crystal, symmetry, case, functional, remark, result, measured
Ca3 Cr2 O12 Si3, Ia-3d, -, r²SCAN0, -, formation enthalpy -3.2 eV atom⁻¹, "formation enthalpy = -6034.6 kJ/mol (uvarovite, 298 K)"
pyrite-type SiP2, Pa-3, -, GGA-PBE, -, unit-cell parameter a 5.743 angstrom, "a = 5.707 Å (298 K, diffraction)"
Bi2 Cl3 Cs3 I6, P-3m1, -, HSEsol, -, computed bandgap 2.6 eV, optical gap = 2.07 eV
BaSm2ZnO5, Pnma, -, RPBE, -, unit-cell parameter a 12.771 angstrom; lattice parameter b 5.902 angstrom; cell length c 7.364 angstrom, "a = 12.592, b = 5.815, c = 7.207 Å (diffraction, on the paper's own axes)"
Se4 Sn2 Sr1, Fdd2, -, AM05, it relaxed far from the starting structure, V/N 30 Å³ per atom, "volume = 28.99 Å³/atom (293 K, diffraction)"
As1 Nb2 Rb3 Se11, Cc, -, r²SCAN, -, unit-cell parameter a 15.257 angstrom; lattice parameter b 13.575 angstrom; cell length c 10.154 angstrom; crystallographic angle β 99.24 degrees, -
Mo, Im-3m, -, revTPSS, -, c33 499 GPa; c44 114 GPa; c66 114 GPa, C44 = 110 GPa (bcc)
Mg1 O5 Te2, Pbcn, -, r²SCAN+rVV10, -, formation enthalpy -1.7 eV atom⁻¹, -
BaCuSeF, P4/nmm, on the r2SCAN structure, an optimally tuned hybrid with spin-orbit coupling, -, computed bandgap 2.9 eV, band gap = 3.0 eV (optical measurement)
2H-GaS, -, -, optB88-vdW, -, V/N 22 Å³ per atom, volume = 21.57 Å³/atom (diffraction)
SnF4, I4/mmm, -, r²SCAN+D3, -, unit-cell parameter a 4.069 angstrom; cell length c 7.768 angstrom, "a = 4.044 Å (powder, Guinier-de Wolff X-ray diffraction)"
L12 FeNi3, -, -, HSEsol, -, c33 283 GPa; c44 155 GPa; c66 155 GPa, C44 = 124 GPa (298 K)